DFT results

Compound	Symmetry	Case	Theory	Remark	Computed minimum direct energy gap [eV]	lab value
InB2P2As	P3m1	(11-20) surface, 3.5 Å film	hybrid DFT (HSE06)	-	2.113	-
RbBr₂Cl	#8	(0 1 0) slab, 5.1 Å thin film	DFT (r2SCAN)	-	2.756	-
Sr₂ZnPAs	#36	-	hybrid DFT (HSE06)	-	1.226	-
In₂Ga₃AsSb₄	#160	(11-20) slab, 4.4 Å thin film	HSEsol	-	1.920	-
laurionite-type BaHOCl	-	(0 1 0) slab, 4.8 Å thin film	HSE12	-	6.173	-
Cu₂ZnCl₄	#121	(1 0 1) slab, 4.7 Å thin film	hybrid DFT (HSE06)	-	3.858	-
RbAlO₂ (rubidium aluminate)	#122	-	DFT (r2SCAN)	-	4.749	-
CdAlSbS	#160	(11-20) slab, 4.3 Å thin film	HISS	-	3.184	-
HgC₄N₂H₄Br₂	#12	(1 0 0) slab, 17.9 Å thin film	DFT (r2SCAN)	-	2.420	-
CuBiSeTe	R-3m	sheet, 2 layers	HSE06+D3	-	0.987	-
Sc₄GaN₅	#71	(0 1 0) slab, 6.7 Å thin film	SCAN+rVV10	-	1.047	-
TlCdInBr₆	#149	(11-20) slab, 3.5 Å thin film	HISS	-	5.015	-
ZrSnSSe₃	#31	-	TASK	-	1.021	-
Hf2ZrS4Se2	C2	sheet, 3 layers	DFT-LDA	-	1.238	-
Zr₂Pt₃Se₁₀	#12	-	DFT-LDA	-	0.454	-
orthorhombic calcium metaplumbate	-	(1 0 0) slab, 8.9 Å thin film	hybrid DFT (HSE06)	-	1.818	-
InAlS₂	#5	(1 0 0) slab, 20.0 Å thin film	hybrid DFT (HSE06)	-	1.635	-
FeP₄ (iron tetraphosphide)	#20	(1 1 0) slab, 8.9 Å thin film	HISS	-	2.426	bulk FeP4 (monoclinic, P21/c): band gap 0.32 eV (300 K, thermal gap, twice the resistivity activation energy, resistivity vs temperature)
YSeO₃F	#14	(0 0 1) slab, 7.0 Å thin film	DFT (PBEsol)	-	4.567	-
CsLiCdO₂	#2	(0 1 0) slab, 11.2 Å thin film	DFT (PBEsol)	-	1.396	-
RuAsSe	#14	-	HISS	-	1.826	-
SnGe3	C2	(100) surface, 16.7 Å film, hydrogen-capped	BEEF-vdW	-	0.332	-
perovskite LuGaO₃	-	(1 0 0) slab, 11.0 Å thin film	HISS	-	5.027	-
OsRuP₄	#10	-	DFT (r2SCAN)	-	1.204	-
MgHgSe₂	#8	(0 1 0) slab, 6.4 Å thin film	HSE03	-	2.205	-
Pb2SSe	I41/amd	-	hybrid DFT (HSE06)	-	0.796	PbS0.5Se0.5 (alloy, Fm-3m): band gap 0.33 eV (300 K)
In2SnTeO8	Cmmm	-	DFT (PBEsol)	-	0.558	-
KAg₂SbSe₄	#121	(1 0 0) slab, 10.5 Å thin film	hybrid DFT (HSE06)	doubtful: the cells may differ in a second way, such as a distortion that only some of them made, so their differences needn't come from the stated change	1.673	-
GaAl₄P₄As	#8	-	HSEsol	-	2.496	-
KRhSe₂	#160	(11-20) slab, 5.7 Å thin film	hybrid DFT (HSE06)	-	0.389	-
Ag₂CdSiS₂Se₂	#42	(1 1 0) slab, 11.3 Å thin film	hybrid DFT (HSE06)	-	1.942	-
Si (silicon)	#11	(1 1 0) slab, 9.7 Å film with H-terminated surfaces	HISS	-	2.381	bulk Si (phase not stated): smallest direct gap 3.4 eV (4.2 K, at the Γ point)